First-principles data

formula & space group & system & theory & volume [Å³/atom] & lab value \\
\hline
KWTe2 & P-1 & - & r2SCAN+rVV10 & 26.8 & - \\
Ba$_3$CuScZrO$_7$ & No. 129 & - & r²SCAN & 16.3 & - \\
Mo$_3$S$_4$ & No. 148 & no spin & r²SCAN & 19.3 & Mo3S4 (R-3): volume 18.99 Å³/atom (diffraction) \\
RbNb$_3$Mo$_2$O$_{14}$ & No. 166 & - & HSE & 16.8 & - \\
Li$_4$MgIn$_2$GeTe$_4$S$_4$ & No. 111 & - & r²SCAN & 26.4 & - \\
BaPbO$_2$ & No. 152 & - & r²SCAN & 20.3 & - \\
TlHg$_2$Nb$_3$O$_{10}$ & No. 156 & - & r²SCAN & 13.8 & - \\
Zn$_2$Sn$_3$Ta$_2$O$_{13}$ & No. 2 & - & r²SCAN & 11.8 & - \\
Zn$_8$In$_3$Ga$_5$O$_{20}$ & No. 194 & - & r²SCAN & 11.5 & - \\
GdAl$_{35}$N$_{36}$ & No. 156 & - & r²SCAN & 10.6 & - \\
TlBaBiTeO$_6$ & No. 216 & - & r²SCAN & 15.4 & - \\
Ca$_5$Si$_2$O$_8$(O$_2$) & No. 14 & - & HSE & 13.8 & - \\